First-principles data

Q: What does hybrid DFT (HSE06) give for titanium replacing uranium in Ca1 F8 Li1 U1 (I-4) (substitution level 1/4)?
A: The calculated widest band gap in the vicinity of the Fermi level is 1.828 eV, the calculated ε(lowest unoccupied) − ε(highest occupied) is 0.298 eV, the total spin moment per cell is 2 μ_B and the max. atomic spin moment ms is 1.005 μ_B.

Q: What does r2SCAN+D3(BJ)-ATM give for Ga1 O8 Ru1 Sr4 (Cmmm) (remark: not the ground state)?
A: The calculated widest band gap in the vicinity of the Fermi level is 1.019 eV and the calculated ε(lowest unoccupied) − ε(highest occupied) is 1.019 eV.

Task: estimate the GW (G₀W₀@r2SCAN) result for stibnite antimony(III) sulfide.
Answer: calculated widest band gap in the vicinity of the Fermi level 1.730 eV and calculated ε(lowest unoccupied) − ε(highest occupied) 1.730 eV
When it is measured, the band gap is 1.7 eV (0 K).

Q: What does hybrid DFT (HSE06) give for alpha-nickel(II) molybdate (C2/m)?
A: The calculated widest band gap in the vicinity of the Fermi level is 3.975 eV, the calculated ε(lowest unoccupied) − ε(highest occupied) is 3.975 eV and the max. atomic spin moment ms is 1.717 μ_B.
Experiment gives it an optical gap of 2.81 eV (powder, UV-Vis diffuse reflectance) and an ordered moment of 1.45 μB (for Ni, 1.5 K, neutron powder diffraction).

Q: What does r2SCAN+rVV10 give for lead replacing aluminum in ordered Sc0.25In0.5Al0.25N (R3m) (substitution level 1/4)?
A: The calculated widest band gap in the vicinity of the Fermi level is 0.939 eV and the calculated ε(lowest unoccupied) − ε(highest occupied) is 0.000 eV.

Q: What does hybrid DFT (HSE06) give for Al1 Ga5 Sb6 (Pm)?
A: The calculated widest band gap in the vicinity of the Fermi level is 0.894 eV and the calculated ε(lowest unoccupied) − ε(highest occupied) is 0.894 eV.

Q: What does hybrid DFT (HSE06) give for calcium replacing titanium in ramsdellite-type titanium(IV) oxide (with 12.5% calcium) (remark: doubtful)?
A: The calculated widest band gap in the vicinity of the Fermi level is 2.129 eV.
In experiments on undoped TiO2 (phase not stated), the band gap is 3.05 eV (at T above 800 K).

Q: What does PBEsol+D3(BJ) give for phosphorus replacing selenium (next to 1 Cd and 3 Mg) in Cd1 Mg1 Se3 Zn1 (P3m1) (substitution level 1/12) (remark: doubtful: the moment doesn't fit the electron count, so bands are partly filled on this k-mesh)?
A: The calculated widest band gap in the vicinity of the Fermi level is 0.886 eV and the calculated ε(lowest unoccupied) − ε(highest occupied) is 0.000 eV.

Task: estimate the DD-RSH-CAM result for Se substituting for Te (next to 4 Cd) in Cd3HgTe4 (Amm2) (1 in 16).
Answer: calculated widest band gap in the vicinity of the Fermi level 1.135 eV and calculated ε(lowest unoccupied) − ε(highest occupied) 1.135 eV
When Cd0.75Hg0.25Te (alloy, F-43m) is measured, the optical gap is 1.15 eV (film, electrodeposited as x = 0.72, annealed at 300 C with Hg loss, optical absorption).

Task: estimate the GFN1-xTB (tight binding) result for ordered WS1.5Se0.5 (Imm2) (remark: doubtful: it relaxed to a cell whose proportions differ from the given one's by over 8%).
Answer: calculated widest band gap in the vicinity of the Fermi level 1.583 eV and calculated ε(lowest unoccupied) − ε(highest occupied) 1.583 eV

Task: estimate the RS-DDH+SOC result for a neutral vacant oxygen site (4-fold site) in Cd1 O6 Sr2 Te1 (C2/m) (30-atom supercell).
Answer: calculated widest band gap in the vicinity of the Fermi level 3.465 eV and calculated ε(lowest unoccupied) − ε(highest occupied) 3.465 eV
As measured, undoped Cd1 O6 Sr2 Te1 (P21/c) has a band gap of 3.8 eV (powder, diffuse reflectance).

Q: What does DD-RSH-CAM give for bismuth replacing antimony in ordered In0.2Al0.8P0.2Sb0.8 (I-4) (substitution level 1/12)?
A: The calculated widest band gap in the vicinity of the Fermi level is 1.736 eV and the calculated ε(lowest unoccupied) − ε(highest occupied) is 1.736 eV.

Task: estimate the hybrid DFT (HSE06) result for In substituting for Co in Ca2CoSi2O7 (P-421m) (1 in 4).
Answer: calculated widest band gap in the vicinity of the Fermi level 2.393 eV, calculated ε(lowest unoccupied) − ε(highest occupied) 1.008 eV, total spin moment per cell 10 μ_B and max. atomic spin moment ms 2.604 μ_B

Q: What does mTASK give for ordered Sn0.1Si0.9 (I-4)?
A: The calculated widest band gap in the vicinity of the Fermi level is 1.303 eV and the calculated ε(lowest unoccupied) − ε(highest occupied) is 1.303 eV.

Task: estimate the DFT (PBEsol) result for a neutral zinc antisite on the mercury site in ordered Mg0.25Hg0.25Zn0.5Te (P3m1) (32-atom supercell).
Answer: calculated widest band gap in the vicinity of the Fermi level 0.645 eV and calculated ε(lowest unoccupied) − ε(highest occupied) 0.645 eV

Q: What does DD-r2SCANH give for α-silver gallate (R-3m)?
A: The calculated widest band gap in the vicinity of the Fermi level is 2.310 eV and the calculated ε(lowest unoccupied) − ε(highest occupied) is 2.310 eV.
Measurements on it find an optical gap of 2.4 eV (powder, optical onset).

Q: What does DFT (PBEsol) give for Chevrel-phase Mo3Te4?
A: The calculated widest band gap in the vicinity of the Fermi level is 0.534 eV.
When it is measured, the band gap is 0 eV (hR15, a metal, no gap).

Q: What does vdW-DF-C09 give for ScAlO3 perovskite (Pnma)?
A: The calculated widest band gap in the vicinity of the Fermi level is 4.636 eV and the calculated ε(lowest unoccupied) − ε(highest occupied) is 4.636 eV.

Q: What does DFT (r2SCAN) give for scandium replacing lanthanum in low-temperature orthorhombic La2NiO4 (with 25% scandium)?
A: The calculated widest band gap in the vicinity of the Fermi level is 0.982 eV and the calculated ε(lowest unoccupied) − ε(highest occupied) is 0.982 eV.
Experimentally, undoped La2NiO4 (Cmce) has an optical gap of 4.0 eV (for charge-transfer excitations, at an unstated temperature).

Q: What does DFT (PBEsol) give for Ir substituting for Cu in CuBC4N4 (P-43m) (1 in 4)?
A: The calculated widest band gap in the vicinity of the Fermi level is 2.756 eV and the calculated ε(lowest unoccupied) − ε(highest occupied) is 2.756 eV.

Q: What does r2SCANh give for a neutral O vacancy in RaPdO2 (Cmcm) (32-atom cell) (remark: doubtful)?
A: The calculated widest band gap in the vicinity of the Fermi level is 1.103 eV.

Task: estimate the hybrid DFT (HSE06) result for aluminum replacing cadmium (site 3 of 3) in Cd1 Pb1 S2 (P1) (substitution level 1/6).
Answer: calculated widest band gap in the vicinity of the Fermi level 1.491 eV and calculated ε(lowest unoccupied) − ε(highest occupied) 0.000 eV

Task: estimate the r2SCAN+D4 result for Bi1 I6 K2 Rb1 (R3).
Answer: calculated widest band gap in the vicinity of the Fermi level 3.372 eV and calculated ε(lowest unoccupied) − ε(highest occupied) 3.372 eV

Q: What does DFT (r2SCAN) give for a neutral Cu interstitial in K2AcLaS4 (P2/m) (32-atom cell)?
A: The calculated widest band gap in the vicinity of the Fermi level is 2.592 eV and the calculated ε(lowest unoccupied) − ε(highest occupied) is 0.000 eV.